Simulation summary

At the r²SCAN+SOC level, Pd<sub>2</sub>Pt<sub>6</sub>In (Imm2) (+2.25% isotropic strain within the (100) plane) shows a density of states within about 0.2 eV of the Fermi level of 0.940 states/eV per atom. At the HSE06 hybrid DFT level, Ir<sub>5</sub>Pd (P4/mmm) shows a bulk modulus of 347 GPa. According to WC, ZrTiPt<sub>2</sub>Si<sub>2</sub> (P-4m2) has a mean electron mass of 0.51 electron masses. According to r²SCAN+rVV10, SnNS<sub>3</sub> (R-3) (-1.2% uniaxial deformation along [11-20]) has a density of states within about 0.2 eV of the Fermi level of 0.224 states/eV per atom, an energy relative to the unstrained cell of 0.182 meV/atom and a uniaxial stress, positive in tension of -0.179 GPa. According to r2SCAN meta-GGA, VCd<sub>3</sub> (Pm-3m) (-1.5% uniaxial deformation along [110], cell otherwise fixed) (remark: not the ground state) has a mean distance to the nearest neighbour of 2.988 Å, a shortest distance from V to its first shell of neighbours of 2.988 Å and a longest distance from V to its first shell of neighbours of 3.034 Å. According to DFT-LDA, TiBi2 (Pnma) (on the lattice of HfBi2) has a density of states within about 0.4 eV of the Fermi level of 0.779 states/eV per atom. At the AM05 level, HfZr<sub>2</sub>NbSe<sub>8</sub> (I4/mmm) (remark: doubtful: it includes the strain energy of another functional's geometry) shows an energy of formation of -0.84 eV per atom. At the AM05 level, RbLiZnS<sub>2</sub> (I-4m2) shows a shear modulus (Hill average) of 21.75 GPa, a Young's modulus (Hill average) of 53.60 GPa, an elastic constant C11 of 80.24 GPa, an elastic constant C12 of 7.14 GPa and an elastic constant C13 of 17.99 GPa. At the r2SCAN meta-GGA level, ordered Sn<sub>0.6</sub>Ge<sub>0.1</sub>Si<sub>0.3</sub> (R3m) (+3% isotropic strain within the (0001) plane) shows a strain normal to the (0001) plane of -1.310 %. At the r2SCAN meta-GGA level, LaYIr<sub>2</sub>Zn (Pmmn) (P = 6 GPa) shows a longest distance from Ir to its first shell of neighbours of 3.044 Å and a change in volume of -4.504 %. At the WC level, BiSbOSe<sub>2</sub> (Cmc2<sub>1</sub>) shows a mean electron mass of 0.39 electron masses. At the EAM (force field) level, Ti<sub>6</sub>MoCu (Pmmm) (remark: doubtful: it relaxed to a cell whose proportions differ from the given one's by over 8%) shows an energy relative to the I4/mmm order of -12.98 meV/atom. According to r2SCAN meta-GGA, ZnGaAlO<sub>4</sub> (I-4) has an energy of formation of -2.34 eV per atom. According to PET-MAD-S 1.6 (machine-learned potential), MgPb<sub>4</sub>S<sub>5</sub> (R-3m) (remark: without LO-TO splitting) has a top optical phonon of 303 cm⁻¹. According to HSE06 hybrid DFT, Hf<sub>2</sub>TiN (Cmmm) has an energy of formation of -0.83 eV per atom. At the DFT (PBEsol) level, K<sub>2</sub>NaFeBr<sub>6</sub> (Fm-3m) (remark: not the ground state) shows a net moment of 0.50 μB per atom. At the MACE-MPA-0+D3(BJ) (machine-learned potential) level, carbon dioxide-III (P = 2 GPa) shows a volume of 13.8 Å³ per atom. As measured, CO2 (Pa-3) at ambient pressure has a volume of 14.82 Å³/atom (150 K, diffraction). According to PET-OMat-S (machine-learned potential), IrNi<sub>2</sub>Cu<sub>2</sub>Al<sub>5</sub> (P4mm) has a volume of 12.8 Å³ per atom. According to DFT (PBEsol), AgAlSiSe<sub>4</sub> (I-4) has an elastic Debye temperature of 240.4 K. At the r²SCAN+SOC level, Ta<sub>4</sub>Pd<sub>3</sub>Au (Pm) (-0.5% isotropic strain within the (100) plane) shows a calculated band gap of 0.00 eV. According to WC, chalcopyrite cadmium tin diarsenide (+1.5% isotropic strain within the (110) plane) has a calculated band gap of 0.00 eV. Measurements on unstrained CdSnAs2 (chalcopyrite, I-42d) find a band gap of 0.26 eV (0 K). At the PET-OMAD-S (machine-learned potential) level, Sn<sub>3</sub>Pb<sub>3</sub>STe<sub>5</sub> (Cm) shows a volume of 30.9 Å³ per atom. According to rMGGAC, Sr<sub>2</sub>NiO<sub>3</sub>I (P4/nmm) has a net moment of 0.15 μB per atom. According to rVV10, PbSnS<sub>2</sub> (Amm2) (+2% isotropic strain within the (001) plane) (remark: doubtful) has a calculated smallest direct gap of 0.830 eV.